LDA run on orthorhombic HfO2 in Pmn2_1, +3.38% shear strain between [100] and [010] (remark: doubtful) finished: direction-averaged hole mass mh (harmonic mean) = 3.372 m_e
r2SCAN run on LaFCl2 in R3m finished: direction-averaged hole mass mh (harmonic mean) = 1.317 m_e
SCC-DFTB+LJ (tight binding) run on C22H12S4 in P-1, at 4 GPa (remark: doubtful) finished: direction-averaged hole mass mh (harmonic mean) = 3.535 m_e
SCC-DFTB+LJ (tight binding) run on monoclinic C30H18 in P2_1/c, at 6 GPa finished: direction-averaged hole mass mh (harmonic mean) = 2.266 m_e
r2SCAN run on orthorhombic YAuOS in Cmme, +1% biaxial strain in the (001) plane (remark: doubtful) finished: direction-averaged hole mass mh (harmonic mean) = 0.361 m_e
PBEsol run on tetragonal MgAg2F8 in I422 (remark: doubtful) finished: direction-averaged hole mass mh (harmonic mean) = 2.256 m_e
HLE16 run on triclinic C24H56BiI9N4 in P-1, +3% uniaxial strain along [010], other dimensions held finished: direction-averaged hole mass mh (harmonic mean) = 4.990 m_e
rVV10 run on triclinic C4H6N4O3S2 in P-1 (remark: doubtful) finished: direction-averaged hole mass mh (harmonic mean) = 5.554 m_e
vdW-DF-C09 run on triclinic C2INO in P-1 finished: direction-averaged hole mass mh (harmonic mean) = 1.881 m_e
r2SCAN+D3(BJ) run on 3R-MoS2 in R3m, +3% shear strain between [1-100] and [0001] finished: direction-averaged hole mass mh (harmonic mean) = 0.709 m_e, strain-induced change in total energy = 0.992 meV atom⁻¹, τ_shear = 0.622 GPa [expt.: unstrained MoS2 (2H, P63/mmc): hole mass 0.8 m_e (in the basal plane, 20 K, ARPES)]
r2SCAN+D3(BJ) run on monoclinic C8H18N2Te4 in C2/m, at 0.5 GPa finished: direction-averaged hole mass mh (harmonic mean) = 2.147 m_e
r2SCAN run on tetragonal GaAsS4 in I-4 (remark: doubtful) finished: direction-averaged hole mass mh (harmonic mean) = 0.995 m_e
PBEsol run on thortveitite (Sc2Si2O7) in C2/m, at 10 GPa finished: direction-averaged hole mass mh (harmonic mean) = 2.506 m_e
PBEsol run on rhombohedral CdZn3SiO6 in R3m (remark: doubtful: the gap is so narrow that the bands may be inverted) finished: direction-averaged hole mass mh (harmonic mean) = 0.380 m_e
r2SCAN+D3(BJ) run on Bi7SbTe12 in Pm finished: direction-averaged hole mass mh (harmonic mean) = 0.439 m_e
PBEsol run on rhombohedral Li2SiSeO6 in R3, on the lattice of Li2SiTeO6 finished: direction-averaged hole mass mh (harmonic mean) = 2.922 m_e, Hill shear modulus = 44.37 GPa, polycrystalline Young's modulus (Hill) = 109.1 GPa, second-order elastic constant C11 = 268.0 GPa, second-order elastic constant C12 = 69.97 GPa